Computed values

1. Y4CoCu3 (Pmm2): r²SCAN shear modulus of elasticity 22.1 GPa, E 59.9 GPa, transverse contraction ratio 0.36, crystallographic density Dx 5.92 g/cm^3, K 68.4 GPa, universal anisotropy index A^U 0.43
2. trigonal ZnAgPuAs2 (P3m1, No. 156): r²SCAN absolute value of the spin moment μS at the Pu site (SOC included) 4.67 μ_B, total spin mag. moment incl. SO coupling 4.85 μB per formula unit
3. BaMgAs2 (I4/mmm): r²SCAN+rVV10 reflectivity for light of wavelength 450 nm 24 %, reflectivity for light of wavelength 550 nm 14 %, reflectivity for light of wavelength 633 nm 32 %, reflectivity for light of wavelength 650 nm 41 %
4. monoclinic AlSbSe4 (C2/m, No. 12): r²SCAN+rVV10 electric field gradient Vzz at Al 0.19 ×10²¹ V/m², Al-site field-gradient asymmetry parameter 0.79, absolute value of eQV_zz/h at the aluminum nucleus 0.661 MHz, highest ν_NQR(Al) 0.181 MHz, electric field gradient Vzz at Sb -5.39 ×10²¹ V/m², Sb-site field-gradient asymmetry parameter 0.26
5. orthorhombic NaH2PO4·2H2O (P2_12_12_1, No. 19): r²SCAN mean atomic volume 9.4 A^3/atom [experiment: volume = 9.77 Å³/atom (diffraction)]
6. orthorhombic AgMg4Y (Pmma, No. 51): r²SCAN real part of the dielectric constant at a wavelength of 633 nm -16, imaginary permittivity ε″ at 633 nm 19
7. tetragonal Al2ZnRh4Y (P4/mmm, No. 123): r²SCAN reflection dip wavelength λ_dip 670 nm, reflectivity at the bottom of the spectral dip 50 %
8. monoclinic Al11RhCa (C2/m, No. 12): r²SCAN mean atomic volume 16.9 A^3/atom